{"formula": "LaSH", "sg": "No. 187", "case": "at 9 GPa", "xc": "PBEsol", "volume [Å³ per atom]": 16.1}
{"formula": "InBAs2", "sg": "No. 160", "xc": "r²SCAN", "volume [Å³ per atom]": 20.7}
{"formula": "Zr2NiS4", "sg": "No. 8", "case": "[010] axis strained uniaxially by -1.5%", "xc": "BEEF-vdW", "volume [Å³ per atom]": 19.6}
{"formula": "LaAg2Al2", "sg": "No. 139", "xc": "SG4", "volume [Å³ per atom]": 20.9}
{"formula": "ZnIrBr6", "sg": "R-3", "xc": "r²SCAN", "volume [Å³ per atom]": 25.2}
{"formula": "H8Mn3P2O12", "sg": "No. 14", "xc": "CHGNet 0.3.0 (machine-learned potential)", "remark": "not the ground state", "volume [Å³ per atom]": 9.6}
{"formula": "Ba3ZrTi2O9", "sg": "No. 38", "case": "at 12 GPa", "xc": "rigid-ion Morse (force field)", "volume [Å³ per atom]": 12.7}
{"formula": "IrCo4Ni2", "sg": "No. 160", "case": "-1% (0001) biaxial strain", "xc": "PET-OMat-S (machine-learned potential)", "volume [Å³ per atom]": 11.4}
{"formula": "Mo3NbW2Ag2", "sg": "No. 25", "case": "at 3 GPa", "xc": "HSE06", "remark": "doubtful: it relaxed to a cell whose proportions differ from the given one's by over 8%", "volume [Å³ per atom]": 16.3}
{"formula": "VWB4", "sg": "No. 47", "case": "[100] axis strained uniaxially by +1%", "xc": "r²SCAN+SOC", "volume [Å³ per atom]": 8.3}
{"formula": "NbOCl2", "sg": "No. 12", "xc": "r²SCAN+D3(BJ)", "volume [Å³ per atom]": 20.0}
{"formula": "Cu3AgTiTe4", "sg": "I222", "case": "-1.6% biaxial strain in the (001) plane", "xc": "PBEsol", "volume [Å³ per atom]": 23.7}
{"formula": "ZrTi2Pt", "sg": "No. 40", "xc": "PBEsol", "volume [Å³ per atom]": 16.9}
{"formula": "TaZr2TiN2", "sg": "Amm2", "xc": "PBEsol", "volume [Å³ per atom]": 14.2}
{"formula": "Mn3Si", "sg": "Fm-3m", "lab value": "volume = 11.67 Å³/atom (diffraction)", "xc": "MACE-MPA-0 (machine-learned potential)", "volume [Å³ per atom]": 10.9}
{"formula": "TiWNiAl5", "sg": "No. 3", "xc": "PET-OMat-S (machine-learned potential)", "volume [Å³ per atom]": 14.8}
{"formula": "Mo3S4Se2", "sg": "No. 8", "xc": "PET-OMat-S+D3(BJ) (machine-learned potential)", "volume [Å³ per atom]": 18.1}
{"formula": "orthorhombic perovskite MgTiO3", "sg": "No. 62", "lab value": "MgTiO3 (R-3): volume = 10.25 Å³/atom (diffraction)", "xc": "MACE-MPA-0+D3(BJ) (machine-learned potential)", "volume [Å³ per atom]": 9.9}
{"formula": "HfTaCoSi2", "sg": "No. 119", "xc": "r²SCAN", "volume [Å³ per atom]": 15.6}
{"formula": "Hf2CrMn3", "sg": "R-3m", "case": "+1.2% biaxial strain in the (10-10) plane", "xc": "PET-OMat-S (machine-learned potential)", "volume [Å³ per atom]": 14.5}
{"formula": "VReFe4", "sg": "No. 216", "xc": "rMS-RPBEl", "remark": "doubtful", "volume [Å³ per atom]": 11.8}
{"formula": "BaSrGeAs2", "sg": "No. 4", "xc": "MACE-MPA-0 (machine-learned potential)", "volume [Å³ per atom]": 30.3}
{"formula": "NbSn", "sg": "No. 139", "case": "[001] axis strained uniaxially by +1.6%", "xc": "SevenNet-0 (machine-learned potential)", "volume [Å³ per atom]": 23.6}
{"formula": "AgAl2S4", "sg": "No. 111", "xc": "N12", "volume [Å³ per atom]": 21.4}